Simulation summary

PBE+D3(BJ) predicts that Cd2AsCl (P3m1) has a volume of 29.2 Å³/atom. MS2 gives ScTaO4 (P21/c) (on the lattice of YTaO4) a hole mass (harmonic mean over directions) of 2.626 m_e. SevenNet-0 (machine-learned potential) predicts that ZnIn6SiN8 (P3m1) has a shear modulus (Hill average) of 51.72 GPa, a Young's modulus (Hill average) of 136.3 GPa, an elastic constant C11 of 194.8 GPa, an elastic constant C12 of 96.75 GPa, an elastic constant C13 of 81.72 GPa and an elastic constant C33 of 212.5 GPa. GLLB-SC gives GeSi2C3 (P6_3mc) ((11-20)-plane biaxial strain: -1.6%) a mean electron effective mass of 0.43 m_e. EAM (force field) predicts that Ni2PtPd (I4/mmm) has a shear modulus (Hill average) of 55.73 GPa, a Young's modulus (Hill average) of 153.0 GPa, an elastic constant C11 of 250.0 GPa, an elastic constant C12 of 166.7 GPa, an elastic constant C13 of 183.6 GPa and an elastic constant C33 of 229.8 GPa. In experiments on Li8ZrO6 (R-3), the formation enthalpy is -3564.8 kJ/mol (298 K). PBEsol gives Li8ZrO6 (R-3) a formation energy of -2.28 eV/atom. rSCAN predicts that Ga3Al2P2Sb3 (R3m) (on the lattice of Ga3Al2As2Sb3) has a calculated smallest direct gap of 0.145 eV. PBE predicts that ordered Li0.5Na0.5Cl0.5Br0.5 (R3m) ((0001)-plane biaxial strain: +1.5%) (remark: without LO-TO splitting) has a highest zone-center phonon frequency of 279 cm-1. In experiments on Sc (P63/mmc), the volume is 24.81 Å³/atom (diffraction). PBE predicts that scandium (Sc) (Im-3m) has a volume of 24.9 Å³/atom. In the lab, MoN (phase not stated) shows a formation enthalpy of -17 kcal/mol. LDA predicts that delta-MoN (P63mc) (started as P63mc) (remark: doubtful: it includes the strain energy of another functional's geometry) has a formation energy of -0.85 eV/atom. In experiments on FeNi (alloy, Fm-3m), the saturation moment per atom is 1.64 μB (magnetic induction). BLYP gives L10 FeNi a net magnetic moment of 1.59 μB/atom. PBEsol predicts that ordered In0.25Al0.75As0.25Sb0.75 (Cm) has a formation energy of -0.14 eV/atom. PBE predicts that ordered W0.5Mo0.5N (P-3m1) (+2.25% shear deformation between [1-100] and [0001]) has a density of states within about 0.2 eV of the Fermi level of 0.434 states/eV per atom and a mean Fermi velocity of 7.386 10⁵ m/s. Experimentally, Ni (Fm-3m) has a saturation moment per atom of 0.6 μB (bulk value). PBE predicts that nickel (Ni) (remark: doubtful) has a net magnetic moment of 0.59 μB/atom. PBE gives ordered Sn0.5Si1.5GeC (Cmm2) a volume of 16.6 Å³/atom. SCAN gives Mg2Co3Cu3C2 (P-4m2) (at 5 GPa) a density of states within about 0.2 eV of the Fermi level of 0.518 states/eV per atom.